Simulation summary

TiNi2 (Cmcm, no. 63); r2SCAN (remark: without LO-TO splitting); highest phonon wavenumber at q = 0 (without LO–TO splitting): 288 cm-1
MgCd2HgSe4 (Amm2); r2SCAN (remark: without LO-TO splitting); highest phonon wavenumber at q = 0 (without LO–TO splitting): 276 cm-1
Cs2K2ZnAs2 (R-3m, no. 166), on the lattice of Cs2K2ZnSb2; SOGGA (remark: without LO-TO splitting); highest phonon wavenumber at q = 0 (without LO–TO splitting): 293 cm-1
In2Br4ICl (Cm), on the lattice of Sc2Br4ICl; rVV10 (remark: without LO-TO splitting); highest phonon wavenumber at q = 0 (without LO–TO splitting): 226 cm-1
ceria (cerium dioxide), +0.5% biaxial strain in the (111) plane; PET-OMat-S+D3(BJ) (machine-learned potential) (remark: without LO-TO splitting); highest phonon wavenumber at q = 0 (without LO–TO splitting): 426 cm-1 [measured: unstrained CeO2 (cubic fluorite, Fm-3m): highest zone-centre phonon 464 cm⁻¹ (ceramic, 300 K, Raman scattering)]
Ir2Ni2GeSi (P4mm); PBEsol (remark: without LO-TO splitting); highest phonon wavenumber at q = 0 (without LO–TO splitting): 437 cm-1
ordered HgS0.5Se0.25Te0.25 (I-42m, no. 121); PET-MAD-S 1.6 (machine-learned potential) (remark: without LO-TO splitting); highest phonon wavenumber at q = 0 (without LO–TO splitting): 247 cm-1
SnHg4S2Te3 (Cm, no. 8); PBEsol (remark: without LO-TO splitting); highest phonon wavenumber at q = 0 (without LO–TO splitting): 292 cm-1
NaCaScF6 (P3, no. 143); vdW-DF2 (remark: without LO-TO splitting); highest phonon wavenumber at q = 0 (without LO–TO splitting): 425 cm-1
Al2B4As3Sb3 (P3m1), on the lattice of Ga2B4As3Sb3; PBEsol (remark: without LO-TO splitting); highest phonon wavenumber at q = 0 (without LO–TO splitting): 652 cm-1
B3 magnesium selenide, +2.4% biaxial strain in the (111) plane, other dimensions held; r2SCAN (remark: without LO-TO splitting); highest phonon wavenumber at q = 0 (without LO–TO splitting): 256 cm-1
RbTlBa2Br6 (R3, no. 146); PBEsol (remark: without LO-TO splitting); highest phonon wavenumber at q = 0 (without LO–TO splitting): 131 cm-1